Computed values

- orthorhombic FeMnP2 (Pmn2_1, orthorhombic): PET-OMat-S (machine-learned potential) lowest optical phonon at the zone centre (negative if imaginary) 180.8 cm⁻¹
- monoclinic GaInO3 (C2/m, monoclinic): PET-OMat-S (machine-learned potential) volume 12.1 Å³/atom; vs expt.: GaInO3 (P63/mmc): volume = 11.42 Å³/atom (diffraction)
- tetragonal O5SnW (I4mm, tetragonal): r2SCAN meta-GGA volume 18.6 Å³/atom
- rhombohedral S3SeTeZn5 (R3m, rhombohedral): DFT (PBE) (remark: doubtful: the gap is so narrow that the bands may be inverted) hole mass (harmonic mean over directions) 0.256 m_e
- orthorhombic EuSiZn (Immm, orthorhombic), biaxially strained by -0.8% in the (100) plane: DFT (PBEsol) volume 20.3 Å³/atom; vs expt.: unstrained EuSiZn (P63/mmc): volume = 23.02 Å³/atom (diffraction)
- tetragonal BaF4Pd (I4/mcm, tetragonal), biaxially strained by -0.75% in the (110) plane: DFT (PBE) lattice constant a 6.281 Å, lattice constant c 10.93 Å, density 4.925 g/cm³, mean distance to the nearest neighbour 2.115 Å, shortest distance from Pd to its first shell of neighbours 1.997 Å, longest distance from Pd to its first shell of neighbours 1.999 Å; vs expt.: unstrained BaF4Pd (KBrF4 type, I4/mcm): a = 6.12, c = 10.981 Å, density = 5.16 g/cm³ (X-ray)
- rhombohedral BeS2Zn (R3m, rhombohedral), biaxially strained by +2% in the (0001) plane: PBE+U hole mass (harmonic mean over directions) 0.497 m_e, energy relative to the unstrained cell 6.554 meV/atom, mean in-plane stress, positive in tension 3.123 GPa
- trigonal SSe3TaW (P3m1, trigonal), biaxially strained by -0.75% in the (0001) plane: DFT (PBE) theoretical band gap 0.00 eV